crystal, space group, case, measured, functional, result
ordered Sn0.2Ge0.4Si0.4, "Cm, No. 8", +1.5% biaxial strain in the (001) plane, -, GFN1-xTB (tight binding), strain energy 3.873 meV/atom; mean in-plane stress (negative in compression) 1.657 GPa
LiNbO3-type LiTaO3, -, +0.5% biaxial strain in the (0001) plane, "unstrained LiTaO3 (R3c): volume = 10.57 Å³/atom (293 K, diffraction)", DFT-PBE, atomic volume 10.9 Å³ per atom
Pb2HfNbO6, "P4/mmm, No. 123", -, -, DFT-PBEsol, mean density of states in a window of roughly ±0.2 eV centred on EF 0.361 states/eV per atom
Cd2In2O5, P63/mmc, on the lattice of Zn2In2O5, -, DFT-PBE, hole effective mass (harmonic mean over directions) 1.845 m_0
SnGe7Si4, Cm, "-2.25% biaxial strain in the (010) plane, other dimensions held", -, DFT-PBE, nearest-neighbor distance averaged over all atoms 2.402 Å; shortest Si–neighbor distance in the first coordination shell 2.331 Å; maximum first-shell Si–neighbour separation r_max 2.524 Å
ordered W0.5Mo0.5Al5, "P312, No. 149", at 16 GPa, -, DFT-r2SCAN, atomic volume 13.7 Å³ per atom
SnGe3Si2N8, "Pm, No. 6", +1.6% biaxial strain in the (001) plane, -, DFT-PBEsol, computed VBM–CBM gap 2.07 eV
LaPt5, "P6/mmm, No. 191", +3.6% shear strain between [1-100] and [11-20], "unstrained LaPt5 (CaCu5 type, P6/mmm): band gap = 0 eV (a metal, no gap)", DFT-PBE, computed VBM–CBM gap 0.00 eV